r2SCAN gives orthorhombic Ti₃MoN₂ (0 1 0) (Imm2) (6.2 Å film) a work function φ of 3.50 eV.
PBEsol predicts that orthorhombic Cs₄PF (1 0 0) (Pmn2₁) (5.7 Å film) (remark: doubtful) has a work function φ of 1.61 eV.
PBEsol predicts that orthorhombic PtNiSi₂ (0 1 0) (Pmc2₁) (17.4 Å film) has a work function φ of 4.76 eV.
PBEsol gives hexagonal Fe₂AsI (112̄0) (P6̄m2) (7.5 Å film) a work function φ of 4.28 eV.
PBEsol predicts that orthorhombic GeC₃ (1 0 0) (Imm2) (4.2 Å film) has a work function φ of 5.01 eV.
revPBE gives a (0001) surface slab of Sb (about 7 Å thick, with As for the outermost Sb) (remark: doubtful) a work function φ of 4.67 eV.
PBEsol predicts that orthorhombic PtGe₂ (1 0 0) (Pnnm) (11.5 Å film) has a work function φ of 4.80 eV.
PBE predicts that orthorhombic ZrTaIr₂Si₂ (1 0 0) (Pmn2₁) (5.8 Å film) has a work function φ of 4.54 eV.
PBE predicts that B2 NiAl (1 1 0) (Pm3̄m) (6.1 Å film) has a work function φ of 4.71 eV. Experimentally, it has a work function of 4.81 eV (CsCl structure (B2), (110) face, photoemission low-energy cutoff).
PBE+rVV10L gives a (0 0 1)-oriented surface of clinocervantite (SbO₂) (6.5 Å film) a work function φ of 5.08 eV.
PBEsol predicts that tetragonal ThPd₂Si₂ (1 0 0) (I4/mmm) (6.3 Å film) has a work function φ of 4.17 eV.
PBE gives trigonal FeCo₂Si₆ (101̄0) (P3̄m1) (13.0 Å film) (remark: doubtful) a work function φ of 4.57 eV.
PBE gives the (11-20) surface of CoCu (P-6m2) (7.4 Å film) a work function φ of 3.88 eV.
r2SCAN gives orthorhombic VGeSn (0 1 0) (Fdd2) (9.0 Å film) (remark: doubtful) a work function φ of 4.43 eV.
PBEsol gives Se_Bi⁰ (site 1 of 3) in a sheet of Bi₃SbSeTe₅ (20-atom cell) (remark: doubtful) a work function φ of 5.15 eV.
LDA gives orthorhombic AgCuAl₂ (1 1 0) (Pmmm) (10.2 Å film) a work function φ of 4.48 eV.